Simulation summary

## PtMn3 (#221)
MACE-MPA-0 (machine-learned potential) results
remark: not the ground state
mean atomic volume: 13.5 A^3/atom
experiment: volume 14.08 Å³/atom (diffraction)

## InB6P2Sb5 (#160)
DFT-LDA results
mean atomic volume: 17.6 A^3/atom

## TaTiPb2O6 (#123), in the Ba2TiTaO6 lattice
DFT (PBEsol) results
nearest-neighbor distance averaged over all atoms: 2.158 Å
Pb-site bond length averaged over the 12 nearest neighbours: 2.862 Å

## Ga2Ca (#227)
DFT (PBEsol) results
heat of formation: -0.48 eV/atom
experiment: Ga2Ca (P63/mmc): formation enthalpy -116 kJ/mol (give or take 0.05, at 298 K, by liquid-gallium solution calorimetry)

## MnTaSi (#189)
PET-OMat-S (machine-learned potential) results
G_VRH: 118.5 GPa
Young's modulus (Voigt–Reuss–Hill average): 293.0 GPa
elastic stiffness coefficient c11: 341.3 GPa
elastic stiffness coefficient c12: 87.74 GPa
elastic stiffness coefficient c13: 140.9 GPa
elastic stiffness coefficient c33: 251.3 GPa

## ordered Zr0.5Ti0.5Se2 (#119), biaxial ε∥ = +4.5%, (001) plane
DFT-LDA results
out-of-plane strain normal to (001): -3.356 %

## CoPdGeSi (#31)
DFT (PBE) results
heat of formation: -0.38 eV/atom

## ordered CdS0.8Se0.2 (#160), biaxial ε∥ = -0.8%, (10-10) plane
SevenNet-l3i5 (machine-learned potential) results
mean atomic volume: 26.7 A^3/atom

## Ti8N5 (#115), biaxial ε∥ = -1.5%, (100) plane
r2SCAN meta-GGA results
lattice parameter c: 8.465 Å
mass density: 5.070 g/cm^3
nearest-neighbor distance averaged over all atoms: 2.033 Å
shortest N–neighbor distance in the first coordination shell: 1.984 Å
longest N bond length in the first coordination shell: 2.170 Å
out-of-plane strain normal to (100): 1.485 %

## ordered Cd0.25Zn0.75S (#156)
DFT (PBEsol) results
directional harmonic mean hole mass ⟨1/mh*⟩⁻¹: 0.544 m₀

## LiO4I (I41/a)
MS2 results
calculated electronic band gap: 2.84 eV

## BSb, nanosheet, +1% equibiaxial in-plane strain
DFT (PBE) results
lowest zone-center optical phonon frequency (negative if imaginary): 89.70 1/cm